formula & space group & system & experiment & functional & remark & result \\
\hline
PbGeCl2F2 & Cm & - & - & r²SCAN & - & formation energy -1.78 eV per atom \\
B2 O6 W1 & Cm & - & - & HSE06 & - & computed least direct gap 4.90 eV; computed band gap with spin-orbit coupling 4.42 eV \\
H16 Mg5 Ni4 Tb3 & R3 & - & - & r²SCAN & - & volume 10.3 Å³ per atom \\
KCdF3 & P4/mbm & - & - & r²SCAN & without LO-TO splitting & highest zone-center phonon frequency 461 cm⁻¹ \\
Ag1 Ba1 Cu1 S2 & P3m1 & - & - & r²SCAN & - & density 5.53 g/cm³; cohesive energy 3.93 eV/atom \\
MoO$_{3}$-II & - & - & MoO3 (orthorhombic alpha-MoO3, Pnma): smallest direct gap 3.2 eV (nanostructure, diffuse reflectance spectroscopy) & HSE06 & - & computed least direct gap 4.29 eV \\
Hf2 Hg1 & I4/mmm & - & - & r²SCAN & - & resistivity at 300 K 51.3 μΩ cm \\
Ba1 O3 Sb1 & R$\bar{3}$ & gap: HSE06, wavelength: 589, thickness: 500 & - & r2SCAN+rVV10 & - & computed Kane energy of the transition across the least direct gap 3.37 eV \\